{"formula": "AlZr2N", "sg": "R3m", "case": "using the Zr2GaN cell parameters", "xc": "HSE", "calculated band gap [eV]": 0.00}
{"formula": "K2CO3 (potassium carbonate)", "sg": "P63/mcm", "xc": "HSE", "calculated band gap [eV]": 5.99}
{"formula": "TiO2", "sg": "P-3m1", "xc": "HSEsol", "calculated band gap [eV]": 4.08, "experiment": "TiO2 (phase not stated): band gap 3.05 eV (at T above 800 K)"}
{"formula": "Cd2Mg4TeSe5", "sg": "P1", "case": "uniaxial strain ∥ [001]: +2%, transverse dimensions constant", "xc": "GGA-PBEsol", "calculated band gap [eV]": 1.50}
{"formula": "CdZn2SeTe2", "sg": "P2", "case": "-1.2% uniaxial strain along [010]", "xc": "r²SCAN", "calculated band gap [eV]": 0.66}
{"formula": "ScSBr", "sg": "C2/m", "xc": "r2SCAN+D3(BJ)", "calculated band gap [eV]": 2.40}
{"formula": "Sb2S2Te", "sg": "C2/m", "xc": "DD-RSH-CAM", "calculated band gap [eV]": 1.17}
{"formula": "Sr2TlIO6", "sg": "R3", "xc": "GW (G0W0@PBE)", "calculated band gap [eV]": 4.13}
{"formula": "ordered Si0.25Ge0.75Cl2", "sg": "Pm", "xc": "DSH", "calculated band gap [eV]": 3.73}
{"formula": "La2RhAuC", "sg": "P4/mmm", "xc": "HSE", "calculated band gap [eV]": 0.00}
{"formula": "AgNi3Co2", "sg": "P4/mmm", "xc": "rVV10", "calculated band gap [eV]": 0.00}
{"formula": "NiCuYP2", "sg": "I-4m2", "xc": "HSE12s+SOC", "calculated band gap [eV]": 0.00}
{"formula": "Sb2Te3 (antimony telluride)", "sg": "P21/m", "xc": "GGA-PBEsol", "remark": "doubtful: the gap is so narrow that the bands may be crossed or inverted", "calculated band gap [eV]": 0.14, "experiment": "Sb2Te3 (R-3m): band gap 0.3 eV (300 K)"}
{"formula": "Mg4Se3Te", "sg": "Cm", "xc": "r2SCANh+SOC", "calculated band gap [eV]": 3.03}
{"formula": "chalcopyrite MgSiP2", "sg": "I-42d", "case": "-1% uniaxial strain along [110]", "xc": "DD-r2SCANH", "calculated band gap [eV]": 2.28, "experiment": "unstrained MgSiP2 (chalcopyrite, I-42d): band gap 2.34 eV (UV-vis-NIR transmittance)"}
{"formula": "Nb3Ru", "sg": "Fm-3m", "case": "at 15 GPa", "xc": "HISS", "calculated band gap [eV]": 0.00}